Simulation summary

Calculations on Mn2VAl in P4/mmm with DFT (r2SCAN) yield a volume of 13.9 Å³/atom.

With DFT (r2SCAN), we obtain for TiNbMo in Fmm2 a volume of 16.7 Å³/atom.

Calculations on K5SiO4(OH) in C2/m with DFT (r2SCAN) yield a volume of 16.5 Å³/atom.

Measurements on TlFeSe2 (C2/m) find a volume of 25.75 Å³/atom (diffraction). With r2SCAN+rVV10, we obtain for TlFeSe2 in C2/m a volume of 25.9 Å³/atom.

Calculations on Rh3Zn2In in P4/mmm with DFT (r2SCAN) yield a volume of 14.3 Å³/atom.

With r2SCAN+rVV10, we obtain for RaPb5Br12 in C2/m a volume of 36.3 Å³/atom.

With DFT (r2SCAN), we obtain for Zr4AuGaC2 in P-6m2 a volume of 17.0 Å³/atom.

Calculations on NaAg5Cl12 in P-1 with r2SCAN+rVV10 yield a volume of 24.2 Å³/atom.

Calculations on AgAuZn3 in Pnma with DFT (r2SCAN) yield a volume of 15.7 Å³/atom.

With DFT (r2SCAN), we obtain for MgFeCoP2 in I-4m2 a volume of 12.6 Å³/atom.

Calculations on BaPt2GaGe in I4mm with DFT (r2SCAN) yield a volume of 22.1 Å³/atom.

Calculations on CsIn2ZrCl8 in P-1 with r2SCAN+rVV10 yield a volume of 30.7 Å³/atom.